First-principles data

PBEsol+DMFT predicts that a (001)-oriented surface of TiMoSi in Pnma, #62 (8.0 Å film) has a theoretical band gap of 0.00 eV.
vdW-DF-cx gives ordered CdSn0.5Ge0.5As2 in C2, #5 a theoretical band gap of 0.00 eV.
HSE06 hybrid DFT predicts that IrPtCo6Ni2 in Pm has a theoretical band gap of 0.00 eV.
r2SCAN meta-GGA predicts that a (100)-oriented surface of Fe5Rh in C2/m, #12 (12.9 Å film) has a theoretical band gap of 0.00 eV.
PBEsol+DMFT predicts that a (101) film of MnFe2Al3 (about 8 Å thick ({310} on the underlying cubic axes), with Ga for the outermost Al) has a theoretical band gap of 0.00 eV.
HSE06 hybrid DFT predicts that Ba4H4Se4I3Br in Cm, #8 has a theoretical band gap of 4.26 eV.
HSE06 hybrid DFT predicts that a (10-10)-oriented surface of Hf2Mn3Ge in P63/mmc, #194 (12.8 Å film) has a theoretical band gap of 0.00 eV.
HSE06 hybrid DFT predicts that a (010)-oriented surface of ordered Cd0.8Zn0.2S0.8Se0.2 in Imm2, #44 (6.1 Å film) has a theoretical band gap of 2.43 eV.
HSE06 hybrid DFT gives Ta3B2 in P4/mbm, #127 a theoretical band gap of 0.00 eV.
In the lab, NbIr (phase not stated) shows a band gap of 0 eV (a metal, no gap). HISS gives NbIr in Pmma, #51 a theoretical band gap of 0.00 eV.
HSE06 hybrid DFT predicts that a (001)-oriented surface of PbZrO3 (lead zirconium oxide) in P21/c, #14 (11.3 Å film) has a theoretical band gap of 4.23 eV.
HSE06 hybrid DFT predicts that a (11-20)-oriented surface of Cd2HgSSe2 in P3m1, #156 (10.6 Å film) has a theoretical band gap of 1.75 eV.
GGA-PBEsol predicts that Y3AsS2 in Immm has a theoretical band gap of 0.00 eV.
HSE06 hybrid DFT gives PdNiIn3 in P-3m1, #164 a theoretical band gap of 0.00 eV.
When bulk YbNi2Ge2 (I4/mmm) is measured, the band gap is 0 eV (a metal, no gap). TASK predicts that a (100)-oriented surface of YbNi2Ge2 in I4/mmm, #139 (6.0 Å film) (remark: 4f levels left out) has a theoretical band gap of 0.00 eV.
PBEsol+DMFT gives VMnRuCo in F-43m, #216 a theoretical band gap of 0.00 eV.
HSE06 hybrid DFT predicts that HfScNbB6 in P-6m2, #187 has a theoretical band gap of 0.00 eV.
HSEsol gives a (11-20) surface slab of ZrAuGa (about 9 Å thick, with Ag for the outermost Au) a theoretical band gap of 0.00 eV.
HSE06 hybrid DFT gives Ti6Al2C in Fm-3m, #225 a theoretical band gap of 0.00 eV.
EV93 predicts that a (11-20)-oriented surface of Pb2CdSTe2 in P-3m1, #164 (10.8 Å film) has a theoretical band gap of 1.21 eV.
r2SCAN meta-GGA predicts that a (001) film of NiAu (about 14 Å thick, with Ag for the outermost Au) has a theoretical band gap of 0.00 eV.
HSE06 hybrid DFT gives a (101) surface slab of Co2PtNi2Al5 (about 8 Å thick (on the ordered crystal's own axes), with Si for the outermost Al) a theoretical band gap of 0.00 eV.
HSE06 hybrid DFT predicts that MgAg3Ga3 in R-3m, #166 has a theoretical band gap of 0.00 eV.
HSE06 hybrid DFT predicts that HfV3C4 in R-3m, #166 has a theoretical band gap of 0.00 eV.